Ti2MoAl3 in No. 10; DFT (PBEsol); electronic density of states near the Fermi level (within about 0.4 eV): 0.619 states/eV per atom
PtN2 (platinum pernitride) in No. 205, biaxial ε∥ = +2.4%, (001) plane; GW (G0W0 from r2SCAN); theoretical Eg (direct): 1.726 eV
Rb2Pt3Se4 in No. 69; hybrid DFT (HSE06); theoretical bandgap energy: 2.02 eV
Ti2MoRu in No. 225; vdW-DF-C09; stiffness matrix element C44: 59.74 GPa; isotropic Poisson ratio (VRH): 0.346; polycrystalline longitudinal sound velocity: 6.215 km/s; transverse wave speed cT in a polycrystalline solid: 3.013 km/s; Debye temperature from elastic wave velocities: 411.1 K
GaBAs2 in P-4m2, at 9 GPa; DFT (r2SCAN); relative volume change: -7.467 %
In4PTe3 in No. 221; DFT (PBEsol); transverse wave speed cT in a polycrystalline solid: 1.901 km/s; Debye temperature from elastic wave velocities: 211.2 K
Ag5Al3 in Cmmm; DFT (r2SCAN); average volume per atom: 16.3 Å^3/atom
Ba3Pt3AlZn2In3 in No. 8; optB88-vdW (remark: doubtful: it includes the strain energy of another functional's geometry); mixing enthalpy with respect to R3m BaPtZnIn and R3m BaPtAlIn: -4.698 meV/atom
AlNbO4 (aluminum niobate) in No. 13, biaxially strained by +2% in the (100) plane, cell otherwise fixed; DFT (r2SCAN); lowest optical phonon frequency at Γ (imaginary shown as negative): 144.7 cm⁻¹; one-third of the trace of the high-frequency dielectric tensor: 4.642; static refractive index n(0) averaged over directions: 2.155
BaRuNiAs2 in No. 119; r2SCAN+rVV10; average volume per atom: 20.3 Å^3/atom
NiAs-type SnCu in P63/mmc, -1.2% biaxial strain in the (10-10) plane; hybrid DFT (HSE06) (remark: without LO-TO splitting); highest Γ-point phonon frequency: 240 cm⁻¹
Rb2Sc2F4Br3Cl in No. 107, biaxial ε∥ = -1.5%, (001) plane; DFT (r2SCAN); a: 5.661 angstrom; cell parameter along the c axis: 18.15 angstrom; mass per unit volume: 3.495 g/cc; average nearest-neighbor distance ⟨dNN⟩: 2.436 angstrom; d_min(Sc–first shell): 2.001 angstrom; maximum first-shell bond length around scandium: 2.003 angstrom
D019 Ni3Sn; HSEsol+SOC; electronic density of states near the Fermi level (within about 0.2 eV): 0.309 states/eV per atom
Cu3Au-type Pt3In, +1.5% [111] uniaxial strain; PET-OMAD-S (machine-learned potential); lowest optical phonon frequency at Γ (imaginary shown as negative): 102.6 cm⁻¹
ZnGa3Si4 in Imm2; DFT (r2SCAN) (remark: doubtful: it includes the strain energy of another functional's geometry); enthalpy of formation: 0.41 eV/atom
ordered In0.2Ga0.8Sb in No. 160, biaxial ε∥ = +2.4%, (0001) plane; PBE0 (remark: doubtful); theoretical Eg (direct): 0.667 eV
VRu in No. 65; DFT (PBEsol); enthalpy of formation: -0.22 eV/atom
YTlGeBr6 in P312; mBEEF; hole eff. mass (directional harmonic avg.): 2.093 mₑ
CuAgSn in No. 166; HSE03; theoretical bandgap energy: 0.00 eV
Cs3KAuCl3 in No. 123; BEEF-vdW; transverse wave speed cT in a polycrystalline solid: 1.315 km/s; Debye temperature from elastic wave velocities: 122.6 K
FeNiCu2 in No. 119; DFT (PBEsol); stiffness matrix element C12: 165.4 GPa; stiffness matrix element C13: 162.2 GPa; stiffness matrix element C33: 243.8 GPa; stiffness matrix element C44: 112.3 GPa; largest local magnetic moment (spin contribution): 2.758 μ_B; isotropic Poisson ratio (VRH): 0.330
CaIn2TiO6 in R3; MACE-MPA-0+D3(BJ) (machine-learned potential); B0: 146 GPa
Ba2MgCu in No. 160; TASK; electronic density of states near the Fermi level (within about 0.2 eV): 0.826 states/eV per atom; average Fermi velocity: 3.865 10⁵ m/s
Mn2InSn in P4/mmm; DFT (PBEsol) (remark: not the ground state); mass per unit volume: 8.522 g/cc; average nearest-neighbor distance ⟨dNN⟩: 2.817 angstrom; a: 2.969 angstrom; cell parameter along the c axis: 7.593 angstrom; average distance from the Sn site to its 12 nearest neighbors: 2.859 angstrom
CsAgAsCl6 in No. 5; PET-OMAD-S (machine-learned potential); average volume per atom: 32.5 Å^3/atom
AgTlGeSe4 in No. 82; DFT (r2SCAN) (remark: doubtful); one-third of the trace of the high-frequency dielectric tensor: 9.823; κl,avg (300 K): 1.964 W/(m K); κ_lat ⊥ c at 300 K: 1.958 W/(m K); κL along the c axis at 300 K: 1.975 W/(m K); average κL at 300 K (isotopically pure): 1.973 W/(m K); static refractive index n(0) averaged over directions: 3.134
Al3P2As in No. 119; PET-OMAD-S+D3(BJ) (machine-learned potential); B0: 82 GPa
ordered InAs0.2Sb0.8 in No. 82; DFT (PBEsol); modulus of rigidity (Hill average): 21.52 GPa; VRH Young's modulus: 55.69 GPa; stiffness matrix element C11: 69.10 GPa; stiffness matrix element C12: 30.35 GPa; stiffness matrix element C13: 35.51 GPa; stiffness matrix element C33: 64.26 GPa
half-Heusler TiCoSb in F-43m, -2% uniaxial strain along [110]; DFT (PBEsol) (remark: without LO-TO splitting); highest Γ-point phonon frequency: 274 cm⁻¹ [experimental value: unstrained TiCoSb (half-Heusler, F-43m): highest zone-centre phonon 264 cm⁻¹ (300 K, Raman spectroscopy)]
V4GaGe in No. 123; DFT (r2SCAN); electronic density of states near the Fermi level (within about 0.2 eV): 0.708 states/eV per atom; direction-averaged Drude plasma frequency: 3.111 eV; bare in-plane plasma frequency ωp,ab: 3.490 eV; ωp ∥ c: 2.162 eV; directionally averaged resistivity–mean free path product: 15.79 10⁻¹⁶ Ω m²; in-plane ρλ product: 12.55 10⁻¹⁶ Ω m²
Ti3AlC in Pm-3m, +2.25% uniaxial strain along [110]; SevenNet-l3i5 (machine-learned potential); average volume per atom: 14.7 Å^3/atom
Sn3S2Se4 in P-3m1; DFT (LDA) (remark: without LO-TO splitting); highest Γ-point phonon frequency: 327 cm⁻¹